MgZnCdO$_{3}$ (space group Cm)
functional: DFT-r2SCAN
energy of formation: -1.91 eV per atom

GeSc2Te4 (space group I-4m2)
functional: DFT-PBEsol
energy of formation: -0.82 eV per atom

In$_{5}$GaAl$_{4}$Sb$_{10}$ (space group Pm)
functional: DFT-PBEsol
energy of formation: -0.07 eV per atom

WMoO$_{6}$ (space group Pm), 2D sheet, 1L
functional: rev-vdW-DF2
remark: doubtful: it includes the strain energy of another functional's geometry
energy of formation: -2.11 eV per atom

lanthanum yttrium oxide (space group P3m1)
functional: DFT (LDA)
remark: doubtful: it includes the strain energy of another functional's geometry
energy of formation: -3.79 eV per atom

ZrTiN2 (space group P4/mmm)
functional: MACE-MPA-0 (machine-learned potential)
energy of formation: -1.68 eV per atom

In$_{2}$Al$_{3}$P$_{5}$ (space group Imm2)
functional: PET-OMat-S (machine-learned potential)
energy of formation: -0.47 eV per atom

TiGe$_{2}$O$_{6}$ (space group C2)
functional: revTPSS
remark: doubtful: it includes the strain energy of another functional's geometry
energy of formation: -2.07 eV per atom

ZrTi$_{5}$N$_{6}$ (space group C2/m)
functional: DFT-PBE
energy of formation: -1.71 eV per atom

titanium disulfide (space group P-3m1)
functional: MACE-MPA-0 (machine-learned potential)
remark: doubtful: it includes the strain energy of another functional's geometry
energy of formation: -1.24 eV per atom
experiment: formation enthalpy = -407 kJ/mol (powder, thermochemical tables of Kubaschewski et al.)

Pt$_{2}$STe (space group R3m)
functional: PBE+D3(BJ)
energy of formation: -0.28 eV per atom

BaAgBi (space group P63/mmc)
functional: DFT-PBE
remark: doubtful: it includes the strain energy of another functional's geometry
energy of formation: -0.66 eV per atom

PdTiMoS6 (palladium titanium molybdenum sulfide) (space group #8), atomically thin sheet, 1 layer
functional: SevenNet-0 (machine-learned potential)
remark: doubtful: it includes the strain energy of another functional's geometry
energy of formation: -0.69 eV per atom

HfSnSe2Te2 (space group Pm), sheet, 1 layer
functional: PET-OMat-S (machine-learned potential)
remark: doubtful: it includes the strain energy of another functional's geometry
energy of formation: -0.64 eV per atom

Sn$_{3}$Ge$_{2}$C$_{3}$ (space group Cmm2)
functional: DFT-PBE
remark: doubtful: it includes the strain energy of another functional's geometry
energy of formation: 0.68 eV per atom

cubic silver phosphate
functional: DFT-PBEsol
energy of formation: -1.08 eV per atom
experiment: formation enthalpy = -988.31 kJ/mol